First-principles data

[DD-r2SCANH with spin-orbit coupling] CuZn2AlS4 (I-42m): computed band gap Eg = 3.52 eV
[an optimally tuned hybrid with spin-orbit coupling] Sr2MgWO6 (P21/c): computed band gap Eg = 5.23 eV [lab value: Sr2MgWO6 (I4/m): optical gap = 3.6 eV (onset of absorption, approximate)]
[r2SCAN+rVV10] Cu2HgSiTe2Se2 (C2), (100) surface: γ_surf = 0.42 J/m2
[HSEsol] Mg7HgGa16Te16Se16 (C2): volume per atom = 28.1 Å3/atom
[the study of doping limits (r2SCAN, against HSE06's band edges)] Cu2InAlSe3S (P1): n-type doping limit (E_CBM − EF) = 0.39 eV, p-type Fermi-level pinning energy above the valence-band maximum = -0.11 eV, doping limit (lesser of n-type and p-type) = -0.11 eV
[r2SCAN+rVV10] (110)-oriented Sc3HgN surface (Pm-3m): γ_surf = 2.02 J/m2
[r2SCAN+rVV10] silver gallium telluride (P-4m2), neutral missing silver atom: change in net magnetic moment per vacancy = 0.00 μ_B
[r2SCANh] scheelite-type yttrium orthovanadate: enthalpy of formation = -3.29 eV atom⁻¹
[rev-vdW-DF2] Cs2SiAs2 (Ibam): volume per atom = 35.2 Å3/atom [lab value: volume = 35.06 Å³/atom (diffraction)]
[r2SCAN+rVV10] K2Ag4S3 (C2/m): bulk elastic modulus = 42 GPa
[r2SCAN] SrCaLa8Si6O26 (P3): magnetic moment per atom = 0.00 μ_B/atom
[r2SCAN+rVV10] delafossite AgAlO2 (R-3m): volume per atom = 10.9 Å3/atom [lab value: AgAlO2 (P63/mmc): volume = 11.09 Å³/atom (diffraction)]
[r2SCAN] (22-1)-oriented Rb3BAs2 surface (C2/c): γ_surf = 0.23 J/m2
[r2SCAN] (10-11)-oriented Pd4Sb3Te5 surface (R3) (remark: on the Te side of (10−11), next to Pd and Te): r2SCAN dissociative adsorption energy of H2 (adjacent fragments) = 0.80 eV
[r2SCAN] (101)-oriented perovskite calcium hafnate surface: γ_surf = 1.42 J/m2
[r2SCAN+rVV10] uranium dinitride (Fm-3m): magnetic moment per atom = 0.00 μ_B/atom